{"compound": "SiSn", "space_group": "R3m", "system": "Bi substituting for Sn (site 4 of 5), 20% Bi", "method": "PBE", "lattice parameter a [angstrom]": 4.256, "c-axis length [angstrom]": 55.02, "average of the 4 shortest interatomic distances from the doping site [angstrom]": 2.920, "volume change per atom [%]": 3.157}
{"compound": "LaSc2RuO6", "space_group": "R3, no. 146", "system": "point defect Zr(Sc) (site 2 of 2), with 12.5% zirconium", "method": "PBEsol", "lattice parameter a [angstrom]": 5.460, "c-axis length [angstrom]": 14.45, "average of the 6 shortest interatomic distances from the doping site [angstrom]": 2.111, "volume change per atom [%]": 0.602}
{"compound": "perovskite barium zirconium trisulfide", "space_group": "Pnma, no. 62", "measured": "a = 7.061, b = 9.977 Å (distorted perovskite, Pnma setting, powder XRD, on the paper's own axes)", "method": "r2SCAN", "lattice parameter a [angstrom]": 7.130, "lattice constant b [angstrom]": 10.03, "c-axis length [angstrom]": 7.034, "crystal density [g cm⁻³]": 4.289, "⟨dNN⟩ [angstrom]": 2.672, "mean bond length at the Zr site for 6-fold coordination [angstrom]": 2.552}
{"compound": "Nb2W3C2N3", "space_group": "P3m1, no. 156", "system": "point defect P(C) (site 2 of 2), 1 of 8 replaced", "method": "PBEsol", "lattice parameter a [angstrom]": 2.929, "c-axis length [angstrom]": 14.36, "average of the 6 shortest interatomic distances from the doping site [angstrom]": 2.329, "volume change per atom [%]": 1.994}
{"compound": "Li3Mg3Ag2", "space_group": "Amm2", "system": "Au substituting for Mg (site 1 of 2), 8.33% Au", "method": "PBEsol", "lattice parameter a [angstrom]": 4.754, "lattice constant b [angstrom]": 5.974, "c-axis length [angstrom]": 9.977, "average of the 12 shortest interatomic distances from the doping site [angstrom]": 2.869, "volume change per atom [%]": -1.700}
{"compound": "ordered W0.25Mo0.75Te2", "space_group": "Pmm2, no. 25", "method": "rVV10", "lattice parameter a [angstrom]": 3.599, "lattice constant b [angstrom]": 14.24, "c-axis length [angstrom]": 6.233}
{"compound": "chalcopyrite ZGP", "space_group": "I-42d, no. 122", "measured": "a = 5.466 Å, density = 4.17 g/cm³ (chalcopyrite)", "method": "PBEsol", "lattice parameter a [angstrom]": 5.431, "c-axis length [angstrom]": 10.73, "crystal density [g cm⁻³]": 4.197, "⟨dNN⟩ [angstrom]": 2.340, "shortest interatomic distance [angstrom]": 2.339}
{"compound": "HfMoAs2", "space_group": "Imm2", "system": "Sb substituting for As (next to 2 Hf and 4 Mo), 1 in 18", "method": "PBEsol", "lattice parameter a [angstrom]": 3.352, "lattice constant b [angstrom]": 3.558, "c-axis length [angstrom]": 11.74, "average of the 6 shortest interatomic distances from the doping site [angstrom]": 2.726, "volume change per atom [%]": 1.115}